Calculated properties

With r2SCAN+U, we obtain for Y3Fe5O12 (Ia-3d) a calculated minimum direct band gap of 2.35 eV. In the lab, it shows a band gap of 3.0 eV. With r²SCAN, we obtain for bertrandite Be4Si2O7(OH)2 a compression modulus of 74 GPa. In the lab, Be4Si2O7(OH)2 (Cmc21) shows a bulk modulus of 70 GPa (bertrandite, single crystal, isothermal, static compression). With r2SCANh, we obtain for tetragonal RbPb2Br5 (I4/mcm) a calculated minimum direct band gap of 4.16 eV. Experimentally, it has an optical gap of 3.36 eV (tetragonal (NH4)Pb2Br5 type, powder, 300 K, diffuse reflectance UV-Vis). With evGW0, we obtain for double perovskite cesium sodium bismuth chloride (structure relaxed with r2SCAN+rVV10) a calculated energy gap of 6.41 eV. Experimentally, it has an optical gap of 3.42 eV (UV-vis absorption). With QSGW, we obtain for 1:2 ordered perovskite barium magnesium tantalate (structure from r2SCAN relaxation) a calculated energy gap of 6.58 eV. With r²SCAN, we obtain for orthorhombic BaTm2ZnO5 (Pnma) (remark: of the electrons alone, at long wavelengths) a birefringence Δn of 0.0169. With r2SCAN+D4, we obtain for orthorhombic Th2Se5 (Pbcn) an average volume per atom of 24.4 Å3/atom. When Th2Se5 (Pbcn) is measured, the volume is 24.07 Å³/atom (diffraction). With HSE, we obtain for cubic gadolinium nitride (GdN) (Fm-3m) (structure from r2SCAN relaxation) a calculated energy gap of 0.00 eV. As measured, GdN (Fm-3m) has a band gap of 0.95 eV (film, 95 nm, optical absorption). Calculations on B2 thallium bromide with r²SCAN (remark: without LO-TO splitting) yield a highest-frequency Γ mode without LO–TO splitting of 33 cm-1. As measured, it has a zone-centre TO phonon of 43 cm⁻¹ (table mostly at 300 K). Calculations on KEuSiS4 (P21) with BEEF-vdW yield a spin moment per Eu atom of 6.48 μ_B. Calculations on inverse spinel nickel ferrite (Imma) with r²SCAN yield a cohesive energy (Ec) of 5.19 eV/atom. Calculations on orthorhombic Na2ZnSn2S6 (Fdd2) with OFR2 yield an E_f of -0.76 eV/atom. Calculations on wolframite nickel tungstate with revPBE+D3 (remark: D3 may have made this false) yield a highest Γ-point phonon frequency including LO-TO splitting of 830 cm-1. With r²SCAN, we obtain for B1 rubidium bromide an average volume per atom of 41.5 Å3/atom. Experiment gives it a volume of 40.65 Å³/atom (diffraction). Calculations on gadolinium orthoferrite perovskite with revPBE+D3, under hydrostatic pressure yield a compression modulus of 169 GPa. As measured, it has a bulk modulus of 182 GPa (GdFeO3-type perovskite, isothermal, from high-pressure compression). Calculations on rhombohedral Sc3CrO6 (R-3) with r2SCAN+D4 yield a calculated energy gap of 3.04 eV. With DFT-LDA, we obtain for Co4Nb2O9 (P-3c1) an average volume per atom of 9.3 Å3/atom. In the lab, it shows a volume of 10.96 Å³/atom (diffraction). Calculations on GdRh (Pm-3m) with revPBE yield an average volume per atom of 21.2 Å3/atom. Measurements on it find a volume of 20.27 Å³/atom (diffraction). Calculations on hexagonal Ba3NiSb2O9 (P6_3mc) with r²SCAN yield an average volume per atom of 13.9 Å3/atom. As measured, it has a volume of 14.15 Å³/atom (diffraction). With HSE06, corrected for spin-orbit coupling, we obtain for Tl2BiP2S7 (C2/c) an E_f of -0.38 eV/atom. Calculations on monoclinic K2Sn2S5 (C2/c) with HSE06, corrected for spin-orbit coupling yield an E_f of -0.83 eV/atom. Calculations on Sr2ZnSn2OS6 (P-421m) with HSE06, corrected for spin-orbit coupling yield a calculated energy gap of 3.18 eV. In experiments on it, the band gap is 3.52 eV (tetragonal). With r²SCAN, we obtain for Y3Ga5O12 garnet a longitudinal elastic wave velocity of 7.13 km s⁻¹, a shear sound velocity of 3.93 km s⁻¹ and a characteristic Debye temperature Θ of 575 K. As measured, Y3Ga5O12 (Ia-3d) has a Debye temperature of 584 K (garnet, single crystal, from elastic constants, from measured elastic constants, Brillouin scattering). Calculations on orthorhombic Sr2Bi2O5 (Pnma) with PBE0 yield an E_f of -1.98 eV/atom. Calculations on B20 iron monosilicide with BLYP yield a spin moment per Fe atom of 0.00 μ_B. Calculations on rutile nickel fluoride with r2SCAN0 yield a G_iso of 47.7 GPa, an isotropic modulus of elasticity E of 128 GPa, an isotropic Poisson's ratio of 0.338, a second-order elastic constant C11 of 156 GPa, a second-order elastic constant C12 of 122 GPa and a second-order elastic constant C13 of 99.4 GPa. As measured, it has a shear modulus of 45.9 GPa (rutile, 300 K, Hill average from single-crystal elastic constants, ultrasonic pulse), a Poisson's ratio of 0.331 (rutile, 300 K, Hill average from single-crystal elastic constants, ultrasonic pulse), a C11 of 145 GPa (300 K, ultrasonic pulse superposition), a C12 of 110.4 GPa (300 K, ultrasonic pulse superposition) and a C13 of 90.9 GPa (300 K, ultrasonic pulse superposition). Calculations on pyrite-type NiS2 (Pa-3) with PBE0 yield a second-order elastic constant C33 of 180 GPa, a second-order elastic constant C44 of 66.7 GPa and a second-order elastic constant C66 of 66.7 GPa. Calculations on tetragonal terbium tetraboride (TbB4) (P4/mbm) with revPBE+D3 yield a second-order elastic constant C33 of 456 GPa, a second-order elastic constant C44 of 124 GPa and a second-order elastic constant C66 of 137 GPa. With PET-OMat, harmonic, on a structure that the potential relaxed and DFT didn't, we obtain for silicon-I (remark: the same as without the splitting, since it has no polar mode) a highest Γ-point phonon frequency including LO-TO splitting of 506 cm-1. Experimentally, it has a zone-centre LO phonon of 520 cm⁻¹ (Raman scattering). With RPBE, we obtain for tetragonal dimanganese antimonide a lattice parameter a of 4.000 angstrom and a c lattice constant of 6.583 angstrom. In the lab, it shows a = 4.1 Å. With GGA-PBE, we obtain for cubic cobalt(II,III) oxide (remark: the highest of several) an ωLO(Γ) of 587 cm-1. Calculations on MoSi2-type Hf2Cu (I4/mmm) with GGA-PBE yield a lattice parameter a of 3.180 angstrom and a c lattice constant of 11.172 angstrom. When it is measured, a = 3.164, c = 11.153 Å (C11b).